DFT results

Compound & Space group & Theory & Remark & Result & measured \\
\hline
Cs4AuTlSn3 & Cc, No. 9 & r²SCAN & - & net spin moment 0.0 Bohr magnetons per atom & - \\
NaFeF4 & I41md & r2SCAN+U & - & largest altermagnetic band splitting 0.28 eV; average altermagnetic spin splitting 0.046 eV; stabilization energy of the best altermagnetic state over the best non-altermagnetic state 18.3 meV per magnetic atom & - \\
rock-salt BaSe & Fm-3m & the RPA on the volume (on PBEsol's orbitals) & - & RPA atomic volume 35.96 Å3/atom & volume = 35.94 Å³/atom (diffraction) \\
CsMn4O8 & C2/m, No. 12 & r2SCAN+U & - & density 3.79 g/cm3 & - \\
LuIr3Te6 & R-3, No. 148 & HSE & - & calculated smallest direct band-gap energy Eg,dir 0.79 eV & - \\
EuIr2 & Fd-3m, No. 227 & r²SCAN & - & net spin moment 2.1 Bohr magnetons per atom & - \\
TlMnCl4 & R-3, No. 148 & r2SCAN+U+rVV10 & - & net spin moment 0.7 Bohr magnetons per atom & - \\
Si4O7(OH)2 & P2_1, No. 4 & r2SCAN+rVV10 & - & volume 13 Å3/atom & - \\
graphite (C) & P6_3/mmc, No. 194 & HSE & - & calculated bandgap energy 0.0 eV & band gap = 0.0 eV (graphite, 0 K) \\
K2NaTiF6 & Immm, No. 71 & r2SCAN+U & the magnetic order is undecided & net spin moment 0.1 Bohr magnetons per atom & - \\
GdCoZnGa3 & Cmcm & r2SCAN+rVV10 & - & shear modulus μ 55 GPa; Young's modulus of elasticity 140 GPa & - \\
CdI2-type VI2 & - & r2SCAN+rVV10 & - & exfoliation energy 13.6 meV/Å² & - \\